First-principles data

MoN4Ti3 (#221), XPS Mo 3d signal, reference: molybdenum, in space group 229
functional: r2SCAN meta-GGA
Fermi-referenced EB: 228.44 eV
core-level shift (CLS): 0.54 eV
initial-state contribution to the core-level shift: 1.08 eV
core-hole screening contribution to the binding energy shift: -0.54 eV

Ba3CaPdO6 (R-3c), holes
functional: HSE06 + spin-orbit coupling
absolute Seebeck coefficient S(T = 900 K) at doping level N = 1e+18 cm⁻³: 788 uV/K
absolute Seebeck coefficient S(T = 900 K) at doping level N = 1e+19 cm⁻³: 589 uV/K
absolute Seebeck coefficient S(T = 900 K) at doping level N = 1e+20 cm⁻³: 392 uV/K
absolute Seebeck coefficient S(T = 900 K) at doping level N = 1e+21 cm⁻³: 204 uV/K

IrO6Y2 (#14)
functional: r2SCAN meta-GGA
first moment of the normalized yttrium partial phonon density of states: 168 cm⁻¹
first moment of the normalized iridium partial phonon density of states: 196 cm⁻¹
first moment of the normalized oxygen partial phonon density of states: 433 cm⁻¹

Cl3Nd3O6U (#176), at 600 kelvin
functional: r2SCAN meta-GGA
median MFP of heat-carrying phonons: 4.7 nm
median group velocity of heat-carrying phonons: 2.3 km/s
median relaxation time of heat-carrying phonons: 2.3 ps

theophrastite (nickel dihydroxide)
functional: r2SCAN+U+rVV10
mean atomic volume: 8 A^3/atom
experiment: volume = 7.80 Å³/atom (293 K, diffraction)

CdGeYb (#189), free carriers (electrons)
functional: r2SCAN + spin-orbit coupling
remark: The undoped crystal's own electrons and holes change the coefficient by 10 μV/K or more up to 10²⁰ per cm³ at 300 K, up to 10²¹ at 600 K and up to 10²¹ at 900 K, and the second set's often at heavier doping and lower temperature too. Those values hang on the overlap, and on giving electrons and holes the same relaxation time. r2SCAN can close a real gap
absolute Seebeck coefficient S(T = 300 K) at doping level N = 1e+18 cm⁻³: -109 uV/K
absolute Seebeck coefficient S(T = 300 K) at doping level N = 1e+19 cm⁻³: -109 uV/K
absolute Seebeck coefficient S(T = 300 K) at doping level N = 1e+20 cm⁻³: -113 uV/K
absolute Seebeck coefficient S(T = 300 K) at doping level N = 1e+21 cm⁻³: -98 uV/K

B2 AlIr (#221)
functional: r2SCAN meta-GGA
electrical resistivity at 300 K: 3 uOhm cm

DyVO3 (Pnma)
functional: r2SCAN+U
mean on-site force constant Φii of Dy: 226 N/m
mean on-site force constant Φii of V: 335 N/m
mean on-site force constant Φii of O: 199 N/m

hexagonal bismuth(III) phosphate (#152)
functional: r2SCAN meta-GGA
mean atomic volume: 15 A^3/atom
experiment: volume = 15.08 Å³/atom (diffraction)

BaCaTe4 (#125)
functional: r2SCAN+rVV10
first moment of the normalized barium partial phonon density of states: 84 cm⁻¹
first moment of the normalized calcium partial phonon density of states: 146 cm⁻¹
first moment of the normalized tellurium partial phonon density of states: 91 cm⁻¹

CdInSbSe (#160)
functional: r2SCAN+rVV10
dNN(In–Se): 2.65 Å
dNN(Cd–Se): 2.73 Å
dNN(In–Sb): 2.77 Å

BeSe2Zn (#31), at 300 kelvin
functional: r2SCAN meta-GGA
frequency ω at which the normalized cumulative κL reaches 50%: 51 cm⁻¹
frequency ω at which the normalized cumulative κL reaches 90%: 133 cm⁻¹